DFT results

## Ti5S8 [P-3m1]
r2SCAN results
energy of formation: -1.60 eV per atom

## UCoBN [P4/nmm]
r2SCAN results
net moment: 0.00 μB per atom

## FeSb₃Y₅ [P6₃/mcm, hexagonal]
r2SCAN results
net moment: 0.01 μB per atom

## Au₃NbTe₄ [P4̄3m, cubic]
an optimally tuned hybrid (PBE-based) results
tuned share of exact exchange at short range: 21.7 %
spread of the Wannier function that it's tuned on: 3.41 Å²

## BeRu₃Si₂ [I4/mmm, tetragonal]
r2SCAN results
energy of formation: -0.61 eV per atom

## ErAu2 [I4/mmm]
PBE results
remark: 4f levels left out
calculated band gap: 0.00 eV

## BaO₇S₂ [P2/c, monoclinic]
r2SCAN results
energy of formation: -1.92 eV per atom

## Ba₂O₆Xe [P3̄m1, trigonal]
PBE results
energy of formation: -0.98 eV per atom

## ClIn [P4/nmm, tetragonal]
r2SCAN results
exfoliation energy: 10.6 meV/Å²

## In7Si8O16Se7 [P-6]
r2SCAN+rVV10 results
energy of formation: -2.14 eV per atom

## Al₂Cu₂MgTe₅ [Cm, monoclinic]
HSE06 results
calculated least direct gap: 1.92 eV

## O₄SmV [I4₁/amd, tetragonal]
HSE06 results
remark: 4f levels left out
calculated least direct gap: 4.51 eV

## AuCa₃ [Pnma, orthorhombic]
r2SCAN results
volume: 32.9 Å³ per atom
measured: volume = 33.03 Å³/atom (diffraction)

## Fe₅Si₃ [Cmcm, orthorhombic]
r2SCAN results
calculated band gap: 0.00 eV
measured: Fe5Si3 (P63/mcm): band gap = 0 eV (metallic, no gap)

## I₅MnW [Cmme, orthorhombic]
r2SCAN+U results
energy of formation: -0.48 eV per atom

## Fe₂HfLuO₆ [P2₁/m, monoclinic]
r2SCAN+U results
net moment: 0.00 μB per atom